First-principles data

formula	space group	case	functional	result	experiment
Zr7Ta2N9 (zirconium tantalum nitride)	Fm-3m	-	DFT-r2SCAN	volume 11.7 Å3/atom	-
(112)-oriented intermetallic Zr2Bi surface	I4/mmm	-	r²SCAN+rVV10	vacuum work function 3.87 eV	-
pyrite-type CdS2	-	-	HSEsol	volume 20.6 Å3/atom	-
(0001)-oriented intermetallic Mg2PtGa surface	P63/mmc	-	DFT-r2SCAN	specific surface energy 0.87 J m⁻²	-
corundum-type Mg4Ta2O9	-	ion: Cu, by: interstitial, directions: 1	HSE06 (on a learned potential's structures, which DFT didn't relax again where its forces were small, with any size correction from that potential's own relaxations, and in HSE06's lattice)	HSE06 migration barrier of interstitial Cu along the lowest-energy path 1.75 eV	-
Li3Mg5Ti14Si2O32	P1	-	r²SCAN+U	shear modulus 68 GPa; Young's modulus 178 GPa	-
CsXe34I	P-6m2	-	rev-vdW-DF2	ΔEf -0.18 eV per atom	-
CaGe2O5	P-1	-	DFT-HSE06	ΔEf -2.15 eV per atom	-
Bi2CuO4 (bismuth copper oxide)	P4/ncc	-	r²SCAN+U	average linear thermal expansion coefficient at 300 K from r2SCAN+U in the full quasi-harmonic approximation 8.8 ppm/K; fraction of the positive contribution to thermal expansion canceled by modes with negative Grüneisen parameters at 300 K (r2SCAN+U) 0.00 %	-
KAg2PaTe4 (potassium silver protactinium telluride)	C2/m	-	DFT-r2SCAN	ΔEf -0.81 eV per atom	-
K2BiNbO6	Fm-3m	-	DFT-r2SCAN	ΔEf -2.00 eV per atom	-
GaAl5O9	Cc	-	DFT-HSE06	calculated VBM–CBM gap 7.16 eV	-
Na6Sr4CaCdIn6O18	C2	-	DFT-r2SCAN	net magnetization 0.00 μB/atom	-
Ti4Al3Si (titanium aluminum silicide)	Pmma	-	DFT-r2SCAN	mean energy for a set of vacant lattice sites 1.33 eV	-
LiCuO2 (lithium copper oxide)	R-3m	(10-14) surface	r²SCAN+U+rVV10	vacuum work function 5.58 eV	-
(10-10)-oriented intermetallic WIr6 surface	P63/m	-	DFT-r2SCAN	vacuum work function 5.03 eV	-
WB2O6	P21212	-	r²SCAN+U+rVV10	shear modulus 28 GPa; Young's modulus 70 GPa	-
NiCu8Ge3 (nickel copper germanide)	P63	(11-21) surface, treated as non-magnetic	DFT-r2SCAN	specific surface energy 1.17 J m⁻²	-
TaMoO4 (tantalum molybdenum oxide)	P-1	-	DFT-HSE06	calculated min. direct gap 2.62 eV; mass density 8.16 g/cm^3	-
PbCdTeO6	C2	-	DFT-HSE06	calculated VBM–CBM gap 1.24 eV	-
orthorhombic MnP	-	-	DFT-r2SCAN	largest atomic magnetic moment 2.25 μB; saturation magnetization 0.00 T; magnitude of the spin polarisation P at the Fermi energy 0.00 %; E(lowest non-FM order) − E(FM) -26 meV per magnetic atom	ordered moment = 1.29 μB (for Mn), saturation moment per atom = 0.65 μB (saturation moment per Mn atom)
Li3SrMnN3 (lithium strontium manganese nitride)	R-3	-	DFT-r2SCAN	net magnetization 0.00 μB/atom	-
intermetallic Pt4CuAl	P21/m	-	DFT-r2SCAN	shear modulus 75 GPa; Young's modulus 202 GPa	-
Ca2SeS	P63/mmc	-	r²SCAN+rVV10	volume 24.4 Å3/atom	-
KTaSiO5	C2/c	-	DFT-r2SCAN	volume 13.0 Å3/atom	-
La3Sb5O12	I-43m	-	DFT-HSE06	net magnetization 0.00 μB/atom	-
CsRbSnTeS2	C2/m	-	r²SCAN+rVV10	ΔEf -1.01 eV per atom	-
In2Se3	Cmc21	-	DFT-r2SCAN	B0 24 GPa	In2Se3 (beta' (monoclinic, layered), C2/m): bulk modulus = 41.7 GPa (powder, synchrotron XRD in diamond anvil cell)
HfNb11N20 (hafnium niobium nitride)	Pm	-	DFT-r2SCAN	mass density 5.93 g/cm^3; energy relative to competing phases 39 meV per atom; cohesion energy 6.48 eV per atom; density of states at the Fermi level 0.23 per eV per atom	-
intermetallic HfOs2Al2	I4/mmm	-	DFT-r2SCAN	calculated min. direct gap 0.88 eV	-
NaOCN	R3m	-	DFT-r2SCAN	net magnetization 0.00 μB/atom	-
L21 Ni2TiSn	-	-	DFT-r2SCAN	B0 173 GPa	-